Computed values

| compound | symmetry | method | remark | result | measured |
|---|---|---|---|---|---|
| Ni$_2$RhSe$_2$ | P-1 | r2SCAN | - | mean atoms-in-molecules (AIM) basin volume for Ni 11.6 Å³; mean atoms-in-molecules (AIM) basin volume for Rh 15.2 Å³; mean atoms-in-molecules (AIM) basin volume for Se 18.2 Å³ | - |
| Co$_3$Ni$_4$Rh$_2$ | C2/m | r2SCAN | - | ρ × λ (worst axis) 10.6 ×10⁻¹⁶ Ω m²; transport spin polarization 53 % | - |
| Ba$_3$Ag$_2$Zn | P4/mmm | r2SCAN | - | density of states at the Fermi level 0.92 per eV per atom | - |
| Au$_5$In | R32 | r2SCAN | - | reflectance at 450 nm 54 %; reflectance at 550 nm 76 %; reflectance at 633 nm 85 %; reflectance at 650 nm 85 % | - |
| Rh$_2$InP | Pmmn | r2SCAN | - | V$_{zz}$(Rh) 6.47 ×10²¹ V/m²; Rh-site field-gradient asymmetry parameter 0.52; V$_{zz}$(In) -9.16 ×10²¹ V/m²; In-site field-gradient asymmetry parameter 0.56; unsigned quadrupole coupling constant (QCC) of In 171 MHz; frequency of the uppermost In NQR line 27.8 MHz | - |
| NiPd14Ag | Amm2 | r2SCAN | - | ρ × λ (worst axis) 13.8 ×10⁻¹⁶ Ω m²; transport spin polarization 23 % | - |
| CrPd$_9$Au$_2$ | P4/mmm | r2SCAN | - | modulus of rigidity 48.7 GPa; E-modulus 134 GPa; Poisson coefficient 0.37; mass per unit volume 12.7 g cm⁻³; bulk modulus under hydrostatic loading 174 GPa; universal elastic anisotropy (A$_U$) 1.1 | - |
| SrAg$_2$In$_2$ | I4/mmm | r2SCAN | - | hyperbolic bandwidth 0.00 eV; mean imaginary dielectric constant ε₂ due to interband transitions at wavelengths of 800 to 2500 nm 29 | - |
| Au3SiBi | Pmn21 | r2SCAN | - | volume per atom 21.7 A^3/atom | - |
| CaPd$_3$Bi$_3$ | C2/m | r2SCAN | - | V$_{zz}$(Ca) 1.67 ×10²¹ V/m²; Ca-site field-gradient asymmetry parameter 0.39; unsigned quadrupole coupling constant (QCC) of Ca 1.64 MHz; frequency of the uppermost Ca NQR line 0.347 MHz | - |
| La$_2$MgRh$_4$Sb$_3$ | P-4m2 | r2SCAN | - | volume-specific absorption cross-section σ$_{abs}$/V of a small sphere in H₂O (400–700 nm) 18 μm²/μm³; volume-specific absorption cross-section σ$_{abs}$/V of a small sphere in H₂O (700–1350 nm) 7.1 μm²/μm³ | - |
| monoclinic KPb₂CeSe₄ (potassium lead cerium selenide) | P2/m, monoclinic | r2SCAN+rVV10 | - | electron DOS effective mass 13 m₀; electron effective density of states (Nc) at 300 K 1.2e+21 cm^-3; spacing of the two lowest conduction bands in the spin channel of the CBM 0.00 eV; hole density-of-states effective mass 27 m₀; valence-band effective DOS at 300 K 3.6e+21 cm^-3; separation of the two highest valence bands in the VBM spin channel 0.43 eV | - |
| Pd$_2$CuAs | Fm-3m | r2SCAN | - | real permittivity ε′ at 633 nm 8.5; Im(ε) at 633 nm 11 | - |
| Ba$_7$H$_{12}$I$_2$ | P-6 | r2SCAN | - | hole eff. mass (ab plane) 3.8 m₀; hole effective mass along c 0.85 m₀ | - |
| Y$_3$NiPt$_2$Pb$_3$ | P-62m | r2SCAN | - | density of states at the Fermi level 0.42 per eV per atom | - |
| Pt4B | R-3m | r2SCAN | - | mean imaginary dielectric constant ε₂ due to interband transitions at wavelengths of 800 to 2500 nm 52 | - |
| Cu$_6$ScO$_8$Cl | Fm-3m | r2SCAN | - | unsigned quadrupole coupling constant (QCC) of Sc 3.33 MHz; frequency of the uppermost Sc NQR line 0.713 MHz; V$_{zz}$(Cl) 0.42 ×10²¹ V/m²; Cl-site field-gradient asymmetry parameter 0.97; unsigned quadrupole coupling constant (QCC) of Cl 0.836 MHz; frequency of the uppermost Cl NQR line 0.479 MHz | - |
| Pd$_6$GaSn$_2$ | P-62m | r2SCAN | - | bulk modulus B$_0$ 145 GPa | - |
| YPd$_2$Sn | P6$_3$/mmc | r2SCAN | - | volume per atom 20.1 A^3/atom | YPd2Sn (Fm-3m): volume = 18.81 Å³/atom (diffraction) |
| HfTi4Ta3N8 | R-3m | r2SCAN | - | mean imaginary dielectric constant ε₂ due to interband transitions at wavelengths of 800 to 2500 nm 15 | - |
| rubidium magnesium hydride | R-3m | r2SCAN | - | m$_n$* parallel to the (001) plane 0.40 m₀; effective mass of electrons along the crystallographic c axis 0.47 m₀ | - |
| Hf$_2$AgC | Cmcm | r2SCAN | - | density of states at the Fermi level 0.49 per eV per atom | - |
| YFeSb$_2$ | P4/nmm | r2SCAN | - | volume per atom 23.1 A^3/atom | - |
| Y$_2$Rh$_2$Pd | P4/mbm | r2SCAN | elastically unstable | mass per unit volume 8.29 g cm⁻³ | - |
| La$_3$NiGa$_3$ | C2/m | r2SCAN | - | volume per atom 24.7 A^3/atom | - |
| Sr$_6$NiPd | P-31c | r2SCAN | - | μ$_{0M}$ 0.005 T; degree of spin polarisation at the Fermi energy 20 % | - |
| BaPd$_2$In | Pmmn | r2SCAN | - | mean atoms-in-molecules (AIM) basin volume for Ba 29.1 Å³; mean atoms-in-molecules (AIM) basin volume for Pd 25.0 Å³; mean atoms-in-molecules (AIM) basin volume for In 24.5 Å³ | - |
| W$_5$RhIr$_4$ | P4/mmm | r2SCAN | - | volume-specific absorption cross-section σ$_{abs}$/V of a small sphere in H₂O (400–700 nm) 8.6 μm²/μm³; volume-specific absorption cross-section σ$_{abs}$/V of a small sphere in H₂O (700–1350 nm) 4.4 μm²/μm³ | - |
| Pd2AlBi | P4/mmm | r2SCAN | - | computed bandgap 0.00 eV | - |
| LaMoO$_4$ | C2/c | r2SCAN+U | - | mean atoms-in-molecules (AIM) basin volume for La 17.7 Å³; mean atoms-in-molecules (AIM) basin volume for Mo 10.3 Å³; mean atoms-in-molecules (AIM) basin volume for O 13.6 Å³ | - |
| FeAlIrO$_6$ | P-31c | r2SCAN+U | - | Bader partial charge averaged over Fe sites 2.00 e; Bader partial charge averaged over Al sites 2.59 e; Bader partial charge averaged over Ir sites 2.27 e; Bader partial charge averaged over O sites -1.14 e | - |
| CaGa$_3$CmO$_7$ | P2$_1$ | r2SCAN | - | nearest-neighbour Ga–O distance 1.80 Å; closest curium–oxygen separation 2.33 Å; nearest-neighbour Ca–O distance 2.35 Å | - |